DFT results

r²SCAN run on Mg2Y3 [P4/mmm] finished: power reflection coefficient at 589 nm = 54.37 %, index of refraction n for 589 nm light = 2.696, optical extinction coefficient at a wavelength of 589 nm = 3.158, optical extinction coefficient at a wavelength of 193 nm = 2.053
r²SCAN run on Au9Co2Mn [P4/mmm] (remark: doubtful: it includes the strain energy of another functional's geometry) finished: E_form = 0.07 eV per atom
GGA-PBEsol run on Heusler Co2SnTi [Fm-3m], ε_biax = -1.5% in the (110) plane finished: volumetric mass density = 8.892 g/cm3, nearest-neighbor distance averaged over all atoms = 2.557 Å, shortest bond length from Ti to its first coordination sphere = 2.553 Å, longest Ti bond length in the first coordination shell = 2.615 Å, strain perpendicular to the (110) plane = 1.199 %; vs observed: unstrained Co2SnTi (AlCu2Mn type, Fm-3m): density = 8.49 g/cm³ (X-ray density)
SevenNet-l3i5 (machine-learned potential) run on Cu3O2PbSe2 [Fmm2] finished: lowest Γ-point phonon frequency excluding acoustic modes (imaginary reported as negative) = 13.18 cm^-1
r²SCAN run on MoO8Ta2 [Cmmm] finished: E_form = -2.70 eV per atom
SevenNet-0 (machine-learned potential) run on zinc-blende AlN, under 3 GPa finished: volume per atom = 10.5 Å^3/atom; vs observed: AlN (P63mc) at ambient pressure: volume = 10.43 Å³/atom (diffraction)
r²SCAN run on InSnW6 [Pm-3] finished: volumetric mass density = 16.59 g/cm3, nearest-neighbor distance averaged over all atoms = 2.632 Å, unit cell dimension a = 5.115 Å, ⟨d⟩ from the W site to its 14 NNs = 2.972 Å
r2SCAN+rVV10 run on Mo4SSnTe9 [Cm] finished: volumetric mass density = 6.907 g/cm3, nearest-neighbor distance averaged over all atoms = 2.700 Å, unit cell dimension a = 24.05 Å, lattice parameter b = 3.543 Å, lattice constant c = 9.544 Å, lattice parameter β (conventional cell) = 95.61 °
MACE-MPA-0 (machine-learned potential) run on Nb7Pt [I4/mmm] finished: bulk elastic modulus = 216 GPa
GGA-PBEsol run on La2O6SnSr [R3], +2% equibiaxial strain in (0001), other strain components zero finished: energy relative to the unstrained structure = 11.42 meV atom⁻¹, mean in-plane stress σ_∥ (positive = tensile) = 5.923 GPa
HSE run on YScAu2Si2 [P3m1], on the lattice of YScAu2Ge2 finished: theoretical E_gap = 0.00 eV
r2SCAN+D3(BJ) run on C11H15CuCl2N2O2 [P1] (remark: doubtful: two programs disagree under rVV10) finished: shortest bond length from H to its first coordination sphere = 0.973 Å
optB86b-vdW+U run on Li2CdSiSe4 [I-42m] finished: hole effective mass (harmonic mean over directions) = 1.293 mₑ
Stillinger-Weber (force field) run on Cd5S5SeZn [Cm] (remark: without LO-TO splitting) finished: highest-frequency Γ mode without LO–TO splitting = 420 cm^-1
RPA@r2SCAN run on CF2Y2 [P-3m1] (remark: doubtful: it includes the strain energy of another functional's geometry) finished: E_form = -2.67 eV per atom
HSE06+D3(BJ) run on C8H20Cl4Se2Sn [P21/c], at 0.5 GPa finished: m_e* = 1.74 mₑ
GGA-PBEsol run on Al3MgSr [I-4m2] finished: E_form = -0.19 eV per atom
rSCAN run on Hf2RuV [P4/mmm], at the lattice parameters of Hf2TaRu finished: density of states N(E) averaged over approximately E_F ± 0.2 eV = 1.187 states/eV per atom, mean Fermi velocity ⟨v_F⟩ = 3.312 10⁵ m/s
r²SCAN run on GeSi4Sn [Cm] finished: hole effective mass (harmonic mean over directions) = 0.172 mₑ
GGA-PBEsol run on CsScO2 [R-3m] finished: unit cell dimension a = 3.304 Å, lattice constant c = 19.91 Å, volumetric mass density = 5.556 g/cm3, nearest-neighbor distance averaged over all atoms = 2.373 Å
r2SCAN+rVV10 run on InSc2Te [R3m] finished: density of states N(E) averaged over approximately E_F ± 0.2 eV = 0.735 states/eV per atom, mean Fermi velocity ⟨v_F⟩ = 2.766 10⁵ m/s
GGA-PBEsol run on NbO8Sc2Ta [Pnc2], under 12 GPa finished: volume per atom = 10.8 Å^3/atom
r²SCAN run on CoGeZr [Pnma], uniaxial [010] strain of +1% finished: unit cell dimension a = 6.529 Å, lattice parameter b = 3.963 Å, lattice constant c = 7.142 Å, volumetric mass density = 8.007 g/cm3, nearest-neighbor distance averaged over all atoms = 2.508 Å, shortest bond length from Zr to its first coordination sphere = 2.736 Å
rev-vdW-DF2 run on Bi4Se3 [C2/m] finished: E_form = -0.27 eV per atom